Calculated properties

compound; space group; system; functional; remark; result; measured
Hg₃NI₃; Pm; -; DFT (r2SCAN); doubtful: the gap is so narrow that the bands may be inverted; electron effective mass 0.19 electron masses; -
ordered LiAlSe₁.₅Te₀.₅; C2; -; DFT (r2SCAN); -; formation energy -1.15 eV per atom; -
ordered PtAl₀.₂₅Ga₀.₇₅Ge; P-43m; -1% strain applied along the [001] axis; DFT (r2SCAN); -; lowest optical phonon at the zone centre (negative if imaginary) 82.05 cm⁻¹; -
TaCoGe; P6₃mc; -; hybrid DFT (HSE06); -; volume 14.2 Å³ per atom; -
LaSbAs₂O₈; I-4; -; BEEF-vdW; -; hole mass (harmonic mean over directions) 1.101 m_e; -
ordered MgS₀.₂₅Se₀.₇₅; Pmmm; -; optB86b-vdW; -; calculated band gap 1.85 eV; -
TiSnPtS6; R3; -; vdW-DF-C09; -; calculated smallest direct gap 0.738 eV; -
TaTi₃; I4/mmm; -; HISS; -; "density of states within about 0.2 eV of the Fermi level 0.903 states/eV per atom; mean Fermi velocity 4.327 10⁵ m/s"; -
NaLiMgTe₂; P3m1; -; TASK; -; electron effective mass 0.26 electron masses; -
HfCu₄Zn; F-43m; -; PBEsol+SOC; -; formation energy -0.17 eV per atom; -
NaZn₂AlTe₄; I-42m; -; PET-OMat-S (machine-learned potential); -; lowest optical phonon at the zone centre (negative if imaginary) 39.81 cm⁻¹; -
Ta₂NbB₆; P6/mmm; -; DFT (r2SCAN); -; phonon-limited resistivity at 300 K 12.6 μΩ cm; -
In6P5Sb; C222; -; hybrid DFT (HSE06); -; calculated band gap 0.94 eV; In6P5Sb (alloy, F-43m): band gap 1.03 eV (film, 10 K, fit to optical absorption spectrum)
Ag₄Cd; Immm; -; DFT (PBEsol); -; lowest optical phonon at the zone centre (negative if imaginary) 56.19 cm⁻¹; -
SrPbFeNbO₆; F-43m; -; r²SCAN+SOC; not the ground state; "largest spin moment on one atom 4.133 μB; largest orbital moment on one atom, in size 0.013 μB"; -
TiIrCu₄; F-43m; -; DFT (PBEsol); -; "density of states within about 0.2 eV of the Fermi level 0.790 states/eV per atom; shear modulus (Hill average) 75.11 GPa; Young's modulus (Hill average) 200.9 GPa; elastic constant C11 328.5 GPa; elastic constant C12 144.6 GPa; elastic constant C44 65.60 GPa"; -
ordered Hf₀.₇₅Zr₀.₂₅O₂; P-4m2; -; DFT-LDA; -; volume 10.6 Å³ per atom; -
LiIrSe₂; R-3m; -; DFT (PBEsol); doubtful; "mean electronic relative permittivity 14.17; long-wavelength refractive index (mean over directions) 3.764"; -
AuNi; Pm-3m; -; PET-OMat-S (machine-learned potential); -; formation energy 0.09 eV per atom; -
InAl4PAs4; Imm2; -; DFT (PBEsol); -; calculated band gap 1.21 eV; -
Ca2RhPt3; R-3m; +4.5% shear strain between [1-100] and [0001]; PET-OMat-S (machine-learned potential); -; lowest optical phonon at the zone centre (negative if imaginary) 75.51 cm⁻¹; -
ZnHf₄InC₂; P-6m2; -; SCAN+rVV10; -; density of states within about 0.2 eV of the Fermi level 0.500 states/eV per atom; -
AlB₂P₂Sb; P3m1; -; DFT (r2SCAN); -; "density 3.825 g/cm³; mean distance to the nearest neighbour 2.129 Å; lattice constant a 3.604 Å; lattice constant c 8.968 Å; mean distance from the Al site to its 4 nearest neighbours 2.305 Å"; -
ScAsS2; P1; -; rev-vdW-DF2; -; electron effective mass 0.84 electron masses; -